compound & symmetry & system & functional & remark & result & measured \\
\hline
TaV & #221 & - & WC & - & electronic DOS in a window of about ±0.4 eV centered on the Fermi energy 1.512 states/eV per atom & - \\
Mg3SSe2 & #164 & (10-10) surface plane, t_film = 13.1 Å & HSE06@PBE & - & calculated direct gap Eg,dir 1.782 eV & - \\
zinc-blende GaSb & F-43m & (110) surface, 11.0 Å film & SCAN & - & electron affinity (EA) 4.14 eV & electron affinity = 4.06 eV (single crystal, (110) face, photoelectric threshold minus gap) \\
AgLiS & #63 & (100) surface plane, t_film = 6.8 Å & PBE+D3(BJ) & - & electron affinity (EA) 2.83 eV & - \\
Ta2VC3 & #71 & (001) surface plane, t_film = 9.2 Å & PET-OMat-S (machine-learned potential) & - & surface energy γ 2.95 J/m2 & - \\
L1₁-ordered PtCu & - & - & GGA-PBE & - & electronic DOS in a window of about ±0.2 eV centered on the Fermi energy 0.437 states/eV per atom; mean Fermi speed 7.243 10⁵ m/s & - \\
BiSbTe3 & R3m & sheet, 1 layer & PBE+D3(BJ) & - & electron affinity (EA) 4.26 eV & - \\
SnPb2Ge3 & #119 & - & GGA-PBEsol & doubtful & electronic DOS in a window of about ±0.4 eV centered on the Fermi energy 0.159 states/eV per atom & - \\
GaAlN2 & #8 & - & HSE06+D3(BJ)-ATM & - & calculated maximum gap around the Fermi energy 4.258 eV; calculated highest occupied to lowest unoccupied eigenvalue gap 4.258 eV & - \\
Mg3Cd & #221 & - & GGA-PBEsol & - & formation energy from the elements -0.07 eV atom⁻¹ & Mg3Cd (DO19, P63/mmc): formation enthalpy = -22.6 kJ/mol \\
ZrZn2Ga & #123 & - & GGA-PBEsol & - & lattice parameter a 3.963 angstrom; lattice parameter c 4.090 angstrom & - \\
PbSn3O8 & #65 & neutral v_Sn (site 1 of 2), 24-atom cell, chemical potentials of the pure elements & GGA-PBEsol & - & formation energy E_f 12.29 eV & - \\
Pt3Se4Te2 & P3m1 & sheet, 2 layers & LDA & - & electronic DOS in a window of about ±0.2 eV centered on the Fermi energy 0.312 states/eV per atom & - \\
hafnium nitride bromide & #59 & - & PBE+D3(BJ) & - & lattice parameter a 3.561 angstrom; lattice constant b 4.117 angstrom; lattice parameter c 8.638 angstrom & a = 3.561, b = 4.117, c = 8.644 Å (diffraction, on the paper's own axes) \\
HgZnS2 & #160 & (11-20) surface plane, t_film = 5.9 Å & GGA-PBE & - & electron affinity (EA) 3.86 eV & - \\
wurtzite ZnS & P63mc & neutral Zn vacancy, under -0.5% of biaxial strain in the (0001) plane, 36-atom cell, Zn-rich & RPBE & doubtful: it includes the strain energy of another functional's geometry & formation energy E_f 3.91 eV & - \\
HfZr2CN2 & #44 & (010) surface plane, t_film = 9.2 Å & GGA-PBE & - & average nearest-neighbour interatomic distance 2.210 angstrom; film thickness (nucleus to nucleus) 6.991 angstrom; minimum interatomic distance 2.100 angstrom & - \\
Ge2AsP & - & Si_As (site 3 of 3) in a sheet, with 11.1% silicon & GGA-PBE & - & total spin moment per cell 1 μ_B; maximum local spin moment 0.192 μ_B & - \\
Li2InGaO4 & P-3m1 & - & revPBE+D3(BJ)+U & - & cell volume per atom 12.3 Å³/atom & - \\
MgCd2C3N6 & C2/m & (010) surface, 15.5 Å film & LDA & doubtful: the k-points may have missed a band edge, or a crossing of bands & electron affinity (EA) 3.03 eV & - \\
niobium nitride & - & (11-20)-oriented film, about 8 Å thick, with zirconium in place of the outermost niobium & GGA-PBE & - & electronic DOS in a window of about ±0.2 eV centered on the Fermi energy 0.665 states/eV per atom & - \\
Al3PAsSb & P3m1 & neutral Al vacancy (next to 3 As and 1 Sb), 24-atom cell & GGA-PBEsol & doubtful & total spin moment per cell 0.296 μ_B; maximum local spin moment 0.017 μ_B & - \\
Al5CuNi4 & #12 & - & GGA-PBE & - & mass density 5.434 g/cm^3; average nearest-neighbour interatomic distance 2.428 angstrom; lattice parameter a 11.73 angstrom; lattice constant b 4.019 angstrom; lattice parameter c 6.693 angstrom; β angle of the conventional unit cell 123.0 deg & - \\
MnP & - & (100) film, about 8 Å thick, with Te for the outermost P & GGA-PBE & - & average nearest-neighbour interatomic distance 2.368 angstrom; geometric thickness (center to center of the outermost atoms) 8.911 angstrom; shortest interatomic distance between a substituted site and the remainder of the film 2.720 angstrom & - \\